Simulation summary

We ran DFT-r2SCAN on BaCaSiO4 [Pnma] and found that its incompressibility is 93 GPa.
We ran r2SCAN+rVV10 on Ca2SnO4 [Pbam] and found that its incompressibility is 136 GPa. In experiments on it, the bulk modulus is 125 GPa (orthorhombic Pb2PtO4-type, 300 K, high-pressure synchrotron powder XRD).
We ran DFT-r2SCAN on orthorhombic lutetium tungstate and found that its incompressibility is 35 GPa.
We ran r2SCAN+rVV10 on rhombohedral CsScZr3N5 [R3m] and found that its incompressibility is 165 GPa.
When monoclinic LaBiO4 [P21/c] is calculated with DFT-r2SCAN, the incompressibility is 125 GPa.
When Sr3Ca2V3O13 [P-1] is calculated with r2SCAN+U, the incompressibility is 76 GPa.
When Ta3C2 [P63/mmc] is calculated with DFT-r2SCAN, the incompressibility is 289 GPa.
We ran r2SCAN+rVV10 on rhombohedral ordered CdTe0.25S0.75 [R3m] and found that its incompressibility is 56 GPa.
We ran DFT-r2SCAN on alpha-PdSn2 and found that its incompressibility is 93 GPa.
When tetragonal Ra4CuAsS3 [P4/nmm] is calculated with DFT-r2SCAN, the incompressibility is 40 GPa.
We ran DFT-r2SCAN on LaZn3N3 [P63/mmc] and found that its incompressibility is 138 GPa.
We ran r2SCAN+rVV10 on orthorhombic BaCd4Al12S21 [Fmm2] and found that its incompressibility is 40 GPa.
When tetragonal Nd4Bi3Te [I4/mmm] is calculated with r2SCAN+rVV10, the incompressibility is 59 GPa.
When orthorhombic Ca4AlSi3 [Imm2] is calculated with DFT-r2SCAN, the incompressibility is 52 GPa.
When orthorhombic Co3GeAs2 [Pnma] is calculated with DFT-r2SCAN, the incompressibility is 174 GPa.
When monoclinic CuH2S4 [C2/m] is calculated with r2SCAN+rVV10, the incompressibility is 22 GPa.
We ran DFT-r2SCAN on tetragonal Sc2Ta7O2 [I4/mmm] and found that its incompressibility is 191 GPa.
We ran DFT-r2SCAN on rhombohedral Ta36InSi17C18 [R3m] and found that its incompressibility is 232 GPa.
We ran DFT-r2SCAN on orthorhombic CuInTiS3 [Cmcm] and found that its incompressibility is 42 GPa.
When hexagonal PaAl2 [P6/mmm] is calculated with DFT-r2SCAN, the incompressibility is 100 GPa.
When monoclinic Sc2Ti2C3 [C2/m] is calculated with DFT-r2SCAN, the incompressibility is 151 GPa.
When KAlO2 [R-3m] is calculated with DFT-r2SCAN, the incompressibility is 138 GPa.
When rhombohedral Zr3WRe5 [R-3m] is calculated with DFT-r2SCAN, the incompressibility is 258 GPa.
When triclinic Ni8Cu3Ga4Sn2Ge2 [P1] is calculated with DFT-r2SCAN, the incompressibility is 146 GPa.